AsTeF (P2_1, monoclinic) by r²SCAN+rVV10 => computed smallest direct gap 0.79 eV
Mn2VS3 (Cmcm) by r²SCAN+rVV10 => computed smallest direct gap 0.91 eV
GdBiO3 (P31m, trigonal) by HSE => computed smallest direct gap 4.17 eV; vs experiment: GdBiO3 (fluorite-type cubic, Fm-3m): band gap 2.25 eV (powder, UV-Vis diffuse reflectance)
YAlSnO5 (Pbam, orthorhombic) by r²SCAN+rVV10 => computed smallest direct gap 4.50 eV
HfGeTe3 (Pnma, orthorhombic) by HSE => computed smallest direct gap 0.55 eV, computed E_g (with SOC) 0.36 eV
NiAl3O6 (P1) by HSE => computed smallest direct gap 2.43 eV
Ga2TeSe (Cm, monoclinic) by HSE => computed smallest direct gap 1.26 eV; vs experiment: GaTe0.5Se0.5 (alloy, monoclinic, C2/m): band gap 1.8 eV (nanostructure, photoluminescence)
MgRu2O6 (P4_2/mnm, tetragonal) by HSE => computed smallest direct gap 1.47 eV, density 5.66 g/cm3, formation energy with respect to competing phases 11 meV per atom